Simulation summary

r2SCAN+D3(BJ) gives Ta2WMoSe8 (space group P-6m2) (-0.8% uniaxial strain along [11-20]) a lattice constant c of 25.94 Å, a density of 8.302 g/cm³, a mean distance to the nearest neighbour of 2.556 Å, a shortest distance from Ta to its first shell of neighbours of 2.572 Å, a longest distance from Ta to its first shell of neighbours of 2.579 Å and a mean transverse strain of 0.153 %.

LAK predicts that NbMnFe (space group Imma) (+2% uniaxial strain along [100]) has a density of states within about 0.2 eV of the Fermi level of 1.136 states/eV per atom.

r2SCAN meta-GGA gives PdSn4 (space group Ccce) (+2% biaxial strain in the (001) plane) a longest distance from Sn to its first shell of neighbours of 2.826 Å and a strain normal to the (001) plane of -2.726 %.

r2SCAN+D3(BJ) gives InGeS<sub>3</sub> (space group C2/m) (pressurized to 1 GPa) a mean electron effective mass of 0.31 electron masses.

optB86b-vdW gives a sheet of ReMoTe4 a computed band gap of 0.00 eV.

DFT (PBEsol) predicts that CdZn<sub>5</sub>S<sub>5</sub>Se (space group P3m1) has a computed smallest direct gap of 1.258 eV.

DFT (PBEsol) gives the hafnium tin nitride HfSn<sub>5</sub>N<sub>8</sub> (space group R-3m) (remark: doubtful) a hole mass (harmonic mean over directions) of 1.183 m_e.

r2SCAN meta-GGA gives the aluminum gallium nitride AlGaN<sub>2</sub> (space group P3m1) a mean electron effective mass of 0.25 electron masses.

WC gives BaCaAl4O8 (space group Pm) (-2.25% biaxial strain in the (100) plane, other dimensions held) a computed band gap of 4.40 eV.

DFT (PBEsol) predicts that CoNi<sub>5</sub> intermetallic (space group Cmmm) has a volume of 10.4 Å³ per atom.

r2SCAN meta-GGA predicts that In<sub>3</sub>Ga<sub>3</sub>P<sub>2</sub>Sb<sub>3</sub>As (space group P1) has a formation energy of -0.27 eV per atom.

HSE06+D3 gives C<sub>10</sub>H<sub>7</sub>F<sub>2</sub>N<sub>3</sub>O (space group P-1) (pressurized to 1.5 GPa) a computed smallest direct gap of 4.213 eV.

GFN1-xTB (tight binding) predicts that NbPt<sub>3</sub>S<sub>3</sub>Se<sub>5</sub> (space group P3m1) (uniaxially strained by +0.75% along [0001]) (remark: doubtful: this method may have relaxed the cell to another structure than the given one) has a density of states within about 0.4 eV of the Fermi level of 0.814 states/eV per atom, an energy relative to the unstrained cell of 0.089 meV/atom and a uniaxial stress, positive in tension of 0.106 GPa.

GFN1-xTB (tight binding) gives 4H-elemental silver (space group P6<sub>3</sub>/mmc) (uniaxially strained by +1% along [11-20]) an energy relative to the unstrained cell of 0.558 meV/atom and a uniaxial stress, positive in tension of 0.789 GPa.

r2SCANh gives barium dititanate (BaTi<sub>2</sub>O<sub>5</sub>) (space group C2/m) (remark: doubtful: the cells may differ in a second way, such as a distortion that only some of them made, so their differences needn't come from the stated change) a computed band gap of 3.09 eV. In the lab, BaTi2O5 (C2) shows a band gap of 3.4 eV (single crystal, optical absorption edge).

PBEsol+SOC predicts that WCu<sub>3</sub> intermetallic (space group P4/mmm) has a density of states within about 0.2 eV of the Fermi level of 0.556 states/eV per atom.